DFT results

- Ca2Ga2GeO7 in P21: r2SCAN high-frequency dielectric constant ε∞ (r2SCAN) 3.15
- BaSr4O5 in C2/m: r2SCAN high-frequency dielectric constant ε∞ (r2SCAN) 3.61
- Ba2GeSb2 in P21/c: r2SCAN high-frequency dielectric constant ε∞ (r2SCAN) 11.64
- YS2 in P21/c: r2SCAN high-frequency dielectric constant ε∞ (r2SCAN) 8.62
- B2GaLuO6 in R-3: r2SCAN high-frequency dielectric constant ε∞ (r2SCAN) 3.36
- I-phase Cu2MoS4: r2SCAN high-frequency dielectric constant ε∞ (r2SCAN) 6.88
- Mg7PbS24Zn16 in Pm: r2SCAN high-frequency dielectric constant ε∞ (r2SCAN) 4.96
- AgAlSe4Si in I-4: r2SCAN high-frequency dielectric constant ε∞ (r2SCAN) 5.85
- AlHF2 in C2/c: r2SCAN high-frequency dielectric constant ε∞ (r2SCAN) 2.25
- BCaGaO4 in Ccc2: r2SCAN high-frequency dielectric constant ε∞ (r2SCAN) 2.71
- GeNa2S3 in P21/c: r2SCAN high-frequency dielectric constant ε∞ (r2SCAN) 3.94
- Al2AsBi in I-42d: r2SCAN high-frequency dielectric constant ε∞ (r2SCAN) 10.69
- BiMg2O6V in Cmcm: r2SCAN high-frequency dielectric constant ε∞ (r2SCAN) 3.73
- defect chalcopyrite ZnGa2S4 in I-4: r2SCAN high-frequency dielectric constant ε∞ (r2SCAN) 5.57
- Cd3MgSe4 in Pmn21: r2SCAN high-frequency dielectric constant ε∞ (r2SCAN) 5.65
- P3SmZn3 in P63/mmc: r2SCAN high-frequency dielectric constant ε∞ (r2SCAN) 12.44
- BiHfKO6Sr in F-43m: r2SCAN high-frequency dielectric constant ε∞ (r2SCAN) 4.43
- Cu2Se2SiTe2Zn in Fmm2: r2SCAN high-frequency dielectric constant ε∞ (r2SCAN) 9.91
- BaMgO2 in R-3m: r2SCAN high-frequency dielectric constant ε∞ (r2SCAN) 4.00
- Ga2Se5 in C2/m: r2SCAN high-frequency dielectric constant ε∞ (r2SCAN) 8.78
- F2O2Sr2 in C2/m: r2SCAN high-frequency dielectric constant ε∞ (r2SCAN) 2.55
- Li2O in Fm-3m: r2SCAN high-frequency dielectric constant ε∞ (r2SCAN) 2.74 [expt.: electronic permittivity 2.68 (infrared reflectivity)]
- delta-GaSe in P63mc: r2SCAN high-frequency dielectric constant ε∞ (r2SCAN) 6.82 [expt.: GaSe (phase not stated): electronic permittivity 7 (single crystal, optical dielectric constant)]
- Ca2Sb2S5 in P21/c: r2SCAN high-frequency dielectric constant ε∞ (r2SCAN) 6.90